Simulation summary

* KPd2InTe4 (I-42m): DFT-r2SCAN volume 31.1 Å³ per atom
* Zn(IO3)2 (P21): r2SCAN+D4 volume 14.4 Å³ per atom
* tetragonal CoNiBe$_{6}$ intermetallic (P4/mmm, tetragonal): DFT-r2SCAN volume 8.3 Å³ per atom
* cubic magnesium monosulfide (Pm$\bar{3}$n, cubic): DFT-r2SCAN volume 27.9 Å³ per atom; vs experiment: MgS (Fm-3m): volume 17.61 Å³/atom (diffraction)
* trigonal caesium aluminium molybdate (P$\bar{3}$m1, trigonal): DFT-r2SCAN volume 18.1 Å³ per atom; vs experiment: volume 17.87 Å³/atom (diffraction)
* tetragonal cesium silver hydride (CsAgH$_{2}$) (P4/mmm, tetragonal): DFT-r2SCAN volume 24.2 Å³ per atom
* hexagonal radium barium tantalum oxide (Ra$_{2}$Ba$_{2}$Ta$_{2}$O$_{9}$) (P6$_{3}$/mmc, hexagonal): DFT-r2SCAN volume 18.0 Å³ per atom
* orthorhombic Cr$_{2}$VO$_{3}$(OH)$_{3}$ (P2$_{1}$2$_{1}$2$_{1}$, orthorhombic): r2SCAN+U+rVV10 volume 7.9 Å³ per atom
* monoclinic Ba$_{3}$SiO$_{4}$I$_{2}$ (C2/c, monoclinic): DFT-PBE volume 27.0 Å³ per atom
* RhTeI (C2/m): r2SCAN+rVV10 volume 28.2 Å³ per atom
* orthorhombic lanthanum copper tin sulfide (LaCuSnS$_{3}$) (Pmmn, orthorhombic): DFT-PBEsol volume 21.8 Å³ per atom
* monoclinic potassium silver copper fluoride (KAgCuF$_{6}$) (C2/c, monoclinic): DFT-r2SCAN volume 14.7 Å³ per atom
* rhombohedral silver technetium iodide (Ag$_{2}$TcI$_{6}$) (R$\bar{3}$, rhombohedral): r2SCAN+rVV10 volume 32.6 Å³ per atom
* In3AlTe6 (Pm): DFT-r2SCAN volume 43.0 Å³ per atom
* AgBiS2 (C2): r2SCAN+D4 volume 23.1 Å³ per atom; vs experiment: AgBiS2 (P-3m1): volume 22.79 Å³/atom (diffraction)
* cubic MnPtZn$_{2}$ intermetallic (Fm$\bar{3}$m, cubic): DFT-PBE volume 14.3 Å³ per atom
* SrB2O3F2 (P31m): DFT-HSE06 volume 10.0 Å³ per atom
* orthorhombic Bi$_{2}$Sn$_{2}$Se$_{2}$S$_{3}$ (Pnma, orthorhombic): r2SCAN+rVV10 volume 27.5 Å³ per atom
* NaCdP (P63/mmc): DFT-r2SCAN volume 22.6 Å³ per atom
* triclinic Fe(OH)Cl$_{2}$·H$_{2}$O (P1, triclinic): HSE06+D3 volume 13.4 Å³ per atom
* rhombohedral rubidium chromium telluride (RbCrTe$_{2}$) (R3m, rhombohedral): r2SCAN+rVV10 volume 30.5 Å³ per atom
* orthorhombic La$_{6}$NiZnSn intermetallic (Immm, orthorhombic): DFT-r2SCAN volume 30.7 Å³ per atom
* hexagonal GdNiPb intermetallic (P$\bar{6}$2m, hexagonal): DFT-r2SCAN volume 21.2 Å³ per atom
* rhombohedral sodium lithium osmium oxide (NaLiOs$_{2}$O$_{6}$) (R32, rhombohedral): DFT-r2SCAN volume 11.4 Å³ per atom
* monoclinic lithium beryllium titanium oxide (Li$_{2}$BeTiO$_{4}$) (Pc, monoclinic): DFT-r2SCAN volume 9.7 Å³ per atom
* orthorhombic TiBr$_{2}$F (Immm, orthorhombic): r2SCAN+U+rVV10 volume 23.2 Å³ per atom
* cubic cesium technetium bromide (Cs$_{2}$TcBr$_{6}$) (Fm$\bar{3}$m, cubic): r2SCAN+rVV10 volume 33.3 Å³ per atom
* chalcopyrite silver aluminium diselenide: DFT-HSE06 volume 24.8 Å³ per atom; vs experiment: volume 23.83 Å³/atom (diffraction)
* trigonal CaLu$_{2}$O$_{2}$F$_{4}$ (P$\bar{3}$m1, trigonal): DFT-HSE06 volume 12.9 Å³ per atom
* rhombohedral Li$_{2}$Sr$_{2}$BN$_{3}$ (R$\bar{3}$m, rhombohedral): r2SCAN+rVV10 volume 14.2 Å³ per atom
* low-cristobalite aluminium orthophosphate (C222$_{1}$, orthorhombic): DFT-r2SCAN volume 14.7 Å³ per atom; vs experiment: AlPO4 (P3221): volume 12.88 Å³/atom (298 K, diffraction)
* tetragonal Gd$_{2}$AgAu$_{2}$ intermetallic (I4mm, tetragonal): DFT-r2SCAN volume 22.4 Å³ per atom